Simulation summary

Q: What does r2SCAN+U+rVV10 give for cubic Fe2Ba3O5Br2 (I2_13, no. 199)?
A: The mean atomic volume is 21 Å³/atom.
Measurements on it find a volume of 20.86 Å³/atom (diffraction).